DFT (r2SCAN) predicts that a (11-20) slab of Ba2MgSn6 (space group P-3m1) (13.9 Å thick layer) has a surface energy per unit area of 0.52 J/m^2. DFT-PBEsol gives Cl_{O} (5-fold site) in orthorhombic CaVO3 (dopant: Cl, 8.33%) a density of states within about 0.4 eV of the Fermi energy of 0.428 states/eV per atom, an electron spin polarization in an energy window around EF of 43.80 %, a net spin magnetic moment per cell of 3.885 Bohr magnetons and a maximum local spin moment of 0.806 Bohr magnetons. DFT-PBEsol predicts that Cu_{Mn} in MoMnFeAl (space group F-43m) (substituted fraction x = 1/8) has a density of states within about 0.4 eV of the Fermi energy of 0.595 states/eV per atom. DFT (r2SCAN) gives V_{Co}^{0} (site 1 of 4) in ordered Ta0.25Nb0.75Co2 (space group P3m1) (36-atom supercell) a density of states within about 0.4 eV of the Fermi energy of 1.130 states/eV per atom, an electron spin polarization in an energy window around EF of -17.07 %, a net spin magnetic moment per cell of 44 Bohr magnetons and a maximum local spin moment of 1.834 Bohr magnetons. r2SCAN+SOC predicts that a (10-10) slab of Mg3RuPd2Sn3 (space group P-62m) (6.6 Å thick layer) has a work function of 4.28 eV. DFT (r2SCAN) gives a (11-20) slab of Co2Pd2Ni3 (space group R3m) (6.4 Å thick layer) a mean nearest-neighbour distance of 2.404 angstrom, a distance between the top and bottom atomic planes of the slab of 5.606 angstrom and a min. internuclear distance of 2.263 angstrom. hybrid DFT (HSE06) predicts that NiAs-type MoN (space group P63/mmc) has a cell volume per atom of 9.7 Å^3/atom. As measured, MoN (P63mc) has a volume of 10.01 Å³/atom (diffraction). r2SCAN+D3(BJ) predicts that a (11-20) slab of Ba2Pt2Al (space group R-3m) (8.7 Å thick layer) has a work function of 2.41 eV. PET-OMat-S+D3(BJ) (machine-learned potential) predicts that ordered Sb2S0.5Te2.5 (space group Pm) has a formation enthalpy of -0.15 eV per atom. DFT-PBEsol predicts that H_{O} in argutite (GeO2) (substituted fraction x = 1/16) has a calculated widest DOS gap near the Fermi level EF of 2.212 eV and a calculated E_LUMO − E_HOMO of 0.000 eV. As measured, undoped GeO2 (rutile, P42/mnm) has a band gap of 4.6 eV. MACE-MPA-0 (machine-learned potential) gives the (010) surface of HfGeO4 (space group Cmmm) (9.9 Å film) a surface energy per unit area of 1.10 J/m^2. DFT-PBEsol gives Ba2ScTiO6 (space group Fm-3m) a compression modulus of 151 GPa. DFT-PBEsol gives a (0 1 0) slab of W2Si (space group Fddd) (8.4 Å thick layer) a surface energy per unit area of 2.88 J/m^2. r2SCAN+SOC predicts that V_{Zr}^{0} (site 1 of 4) in Zr2B (space group R3m) (24-atom supercell, Zr-rich conditions) (remark: doubtful: it includes the strain energy of another functional's geometry) has a formation energy of 4.04 eV. PBE0 gives a neutral O interstitial in In6GaSb7 (space group P1) (28-atom cell) a calculated widest DOS gap near the Fermi level EF of 1.120 eV and a calculated E_LUMO − E_HOMO of 1.120 eV. DFT-PBEsol gives a neutral In vacancy (site 2 of 2) in Mg5In4Ga (space group P4/mmm) (40-atom cell, from the pure elements) (remark: doubtful) a formation energy of 0.97 eV. vdW-DF2 predicts that Tl_{K}^{0} (site 1 of 2) in K2TlAsCl6 (space group R3) (30-atom cell, chemical potentials of the pure elements) (remark: doubtful: it includes the strain energy of another functional's geometry) has a formation energy of 2.01 eV. rVV10 predicts that Ge_{Bi} in BiAlO3 (space group P4mm) (substituted fraction x = 1/8) has a calculated E_LUMO − E_HOMO of 0.058 eV. hybrid DFT (HSE06) gives a sheet of RhMnSe4 (space group P2/m) (1 layer) a maximum local spin moment of 3.602 Bohr magnetons. DFT-PBEsol gives a (1 1 1) slab of fcc NpH2 (8.9 Å thick layer) (remark: not the ground state) a surface energy per unit area of 1.12 J/m^2. DFT-PBEsol gives a (1 1 0) slab of ScHfIrCu (space group F-43m) (11.4 Å thick layer) a surface energy per unit area of 1.65 J/m^2. hybrid DFT (HSE06) predicts that Au_{i}^{0} in Au3Al2 (space group R-3m) (35-atom supercell, Au-rich conditions) (remark: doubtful: it includes the strain energy of another functional's geometry) has a formation energy of 1.43 eV. DFT (LDA) predicts that a (1 1 0) slab of Sc3PdNi2 (space group P4/mmm) (9.0 Å thick layer) has a density of states within about 0.2 eV of the Fermi energy of 0.689 states/eV per atom. hybrid DFT (HSE06) gives Al substituting for Zn in SrMgZn2F8 (space group Cmmm) (1 in 8) (remark: doubtful: it includes the strain energy of another functional's geometry) a substitution energy E_sub of -1.82 eV. WC gives the (110) surface of TiNb2C2 (space group C2/c) (17.8 Å film) a density of states within about 0.2 eV of the Fermi energy of 0.566 states/eV per atom. DFT-PBEsol predicts that Pt substituting for Sn in Cu2ZnSnS4 (space group I-42m) (1 in 4) has a substitution energy E_sub of 1.62 eV. HSE03 gives an ultrathin sheet of BiSb2GaTe6 (space group Cm) (1 ML) an ionization potential (IP) of 5.07 eV. r2SCAN+D3(BJ) predicts that Te_{As} (site 1 of 3) in In2Ga3As3Sb2 (space group Cm) (substituted fraction x = 1/9) (remark: doubtful) has a substitution energy E_sub of 0.36 eV. B3LYP predicts that ordered Cd0.75Zn0.25O (space group Pmn21) has a calculated widest DOS gap near the Fermi level EF of 1.638 eV and a calculated E_LUMO − E_HOMO of 1.638 eV. Experimentally, Cd0.75Zn0.25O (alloy, Fm-3m) has an optical gap of 2.8 eV. HSE12 gives a (11-20) slab of EuAl2Ge2 (space group P-3m1) (8.4 Å thick layer) a total magnetic moment per atom of 1.40 μ_B/atom. DFT (r2SCAN) predicts that the (110) surface of KNa2Sb (space group Fm-3m) (5.4 Å film) has an electron affinity of 1.97 eV. When KNa2Sb (cubic, Fm-3m) is measured, the electron affinity is 1 eV (p-type photocathode). HSE06+D3(BJ) gives NbSnS2Se2 (space group C2/m) (remark: doubtful: it includes the strain energy of another functional's geometry) a formation enthalpy of -0.69 eV per atom.